Calculated properties

* CdSnCl6 [P312, trigonal]: N12-SX calculated band gap 2.80 eV
* wurtzite-stannite copper zinc silicon selenide, P = 0.5 GPa: HSE06 calculated band gap 1.74 eV [measured: Cu2ZnSiSe4 (orthorhombic, wurtzite-derived, Pmn21) at ambient pressure: band gap 2.2 eV]
* C2H6Cl2STe [P21, monoclinic]: PBEsol+D3(BJ) calculated band gap 2.23 eV
* C20H10N4S2 [P-1, triclinic], P = 3 GPa: LDA calculated band gap 0.41 eV
* Rb2CoF6 [Fm-3m, cubic], constrained to the Cs2CoF6 lattice: PBEsol calculated band gap 0.00 eV
* ordered Ge0.75Si0.25C [P-6m2, hexagonal], under uniaxial strain of -2% in the [11-20] direction: HSE06 calculated band gap 2.32 eV
* Y6Ir3CoNi2Zn3 [Imm2, orthorhombic], under uniaxial strain of -2.25% in the [001] direction: PBEsol calculated band gap 0.00 eV
* Pb3SeTe2 [P-3m1, trigonal]: r2SCAN calculated band gap 0.91 eV
* Bi3O4Cl [P4/mmm], on the lattice of Bi3O4Br: r2SCAN calculated band gap 1.41 eV [measured: unstrained Bi3O4Cl (C2/c): band gap 3.16 eV (powder, optical absorption edge)]
* ordered HgBe2Se1.5Te1.5 [P3m1, trigonal]: evGW@r2SCAN calculated band gap 0.83 eV
* C6H3Cl2NO2 [P21/m, monoclinic], P = 6 GPa: evGW0@r2SCAN calculated band gap 4.39 eV
* ordered Mg0.2Zn0.8S0.6Se0.4 [R3m, rhombohedral]: AM05 calculated band gap 1.38 eV